C6H9ClINO (P21/c): calculated and measured properties

### Volume
| source | value | notes |
|---|---|---|
| r2SCAN+rVV10 | 11.27 Å³/atom | calculated |
| lab | 11.73 Å³/atom | 200 K, diffraction |